Simulation summary

When iron antimonate (FeSbO₄) (I4₁/a) (6 GPa) is calculated with DFT (PBEsol), the largest on-site spin moment is 3.726 Bohr magnetons. When Sr₂Pt₄AgP₃ (P4̄m2) is calculated with PET-MAD-S 1.6 (machine-learned potential), the V/N is 19 Å³/atom. When manganese(II) bromide (MnBr₂) (C2/m) is calculated with DFT-LDA, the magnetic moment is 0.0 μ_B/atom. When BaRhO6Br (P312) is calculated with MACE-MPA-0 (machine-learned potential), the c11 is 84.35 GPa, the c12 is 75.04 GPa, the c13 is 31.55 GPa, the c33 is 104.4 GPa and the c44 is 22.21 GPa. When Co₂Al₃ (P3̄m1) is calculated with r2SCAN meta-GGA (remark: without LO-TO splitting), the ω_max(Γ) is 396 cm^-1. We ran EAM (force field) on NiAg₅ (Cmmm) and found that its V/N is 16 Å³/atom. When scandium oxyiodide (ScOI) (C2/m) (-3% biaxial (100) strain at constant perpendicular cell length) is calculated with r²SCAN+D3(BJ), the conduction-band effective mass is 1.49 m0. We ran DFT (PBEsol) on CuCrO4 (Cmcm) (+1.6% uniaxial strain along [100]) and found that its spin polarisation near the Fermi level is -49.92 %, its largest on-site spin moment is 0.572 Bohr magnetons, its total energy per atom referenced to zero strain is 1.267 meV atom⁻¹ and its longitudinal stress in uniaxial tension (+) or compression (−) is 2.261 GPa. When ordered MgS₀.₂₅Se₀.₅Te₀.₂₅ (Aem2) is calculated with BLYP, the heat of formation is -1.4 eV/atom. We ran DFT (PBEsol) on ordered Cs₀.₂₅Rb₀.₂₅K₀.₅SrBi (I4mm) (biaxially strained by +1.6% in the (001) plane) and found that its harmonic mean of the directional hole effective masses is 0.658 m0, its median optical excitation energy is 2.804 eV, its total energy per atom referenced to zero strain is 1.372 meV atom⁻¹ and its mean in-plane stress (negative in compression) is 0.307 GPa. When Ni₃Cu₂Ga (Cmmm) (under uniaxial strain of +3% in the [001] direction, other dimensions fixed) is calculated with MS0, the near-Fermi-level density of states (DOS, window half-width ≈ 0.2 eV) is 0.603 states/eV per atom. When Cu₃AgNb₄O₁₂ (P1) is calculated with r2SCAN meta-GGA, the a is 5.216 angstrom, the lattice constant b is 5.619 angstrom, the length of lattice vector c is 7.766 angstrom, the ρ_calc is 6.310 g/cm^3, the mean NN distance is 1.937 angstrom and the minimum first-shell distance around O is 1.867 angstrom. We ran HSE06+D3(BJ) on HfNAt (Pmmn) and found that its calculated direct gap E_g,dir is 1.891 eV and its harmonic mean of the directional hole effective masses is 0.270 m0. We ran HISS on Ag₂ZnSi₂ (C2/m) and found that its lowest Γ-point phonon frequency excluding acoustic modes (imaginary reported as negative) is 48.29 cm^-1. We ran PBEsol+SOC on ordered Hf₀.₅Ti₀.₅Cl₃ (Fm3̄m) and found that its magnetic moment is 0.2 μ_B/atom. We ran HSE06 hybrid DFT on Ba₂Ir₂Al₇Sn (P2/m) and found that its near-Fermi-level density of states (DOS, window half-width ≈ 0.4 eV) is 0.191 states/eV per atom. We ran DFT (PBEsol) on SrB2PtO6 (R-3) and found that its median optical excitation energy is 6.660 eV. We ran DFT-LDA on KLaHf₂O₆ (Amm2) (remark: doubtful: it includes the strain energy of another functional's geometry) and found that its heat of formation is -3.6 eV/atom. We ran EAM (force field) on CoPd₄Ni₈ (C2/m) and found that its bulk modulus K is 152 GPa. We ran r²SCAN+D4 on C₆H₈Cl₄Hg₂N₂ (P1̄) and found that its calculated direct gap E_g,dir is 3.071 eV. When TaMo₇ (P4/mmm) (-2.4% axial strain in the [110] direction) is calculated with DFT (PBEsol), the total energy per atom referenced to zero strain is 11.81 meV atom⁻¹ and the longitudinal stress in uniaxial tension (+) or compression (−) is -10.15 GPa. We ran r²SCAN+D3(BJ)-ATM on CFN (Pmmn) and found that its V/N is 17 Å³/atom. When Pb₂Zn₃Te₅ (R3m) (3 GPa) is calculated with BEEF-vdW, the harmonic mean of the directional hole effective masses is 0.397 m0. When GeH4 (Cmcm) is calculated with DFT-LDA, the V/N is 8 Å³/atom. We ran r2SCAN meta-GGA on NaAs₃O₄Br₂ (Amm2) and found that its V/N is 16 Å³/atom. When HfAuAg (I4mm) is calculated with DFT (PBEsol), the heat of formation is -0.4 eV/atom. When LaNiBi (P6₃/mmc) is calculated with HSE06 hybrid DFT, the near-Fermi-level density of states (DOS, window half-width ≈ 0.2 eV) is 0.271 states/eV per atom. When ordered Hf₀.₅Ti₁.₅SiC₃ (P3m1) is calculated with ωB97X, the calculated E_g is 5.6 eV. We ran LAK on Cd₄OS₃ (Pmn2₁) and found that its conduction-band effective mass is 0.16 m0. We ran r2SCAN meta-GGA on Y₂NiPdSi (Imm2) and found that its heat of formation is -0.8 eV/atom. When ordered Ga₀.₈₇₅Al₀.₁₂₅Se₀.₆₂₅S₀.₃₇₅ (P3m1) (biaxially strained by +2.25% in the (0001) plane) is calculated with r²SCAN+D3(BJ), the V/N is 24 Å³/atom. We ran r2SCAN meta-GGA on tantalum (Ta) (Pm3̄n) and found that its V/N is 19 Å³/atom. When Ta (P-421m) is measured, the volume is 18.41 Å³/atom (diffraction).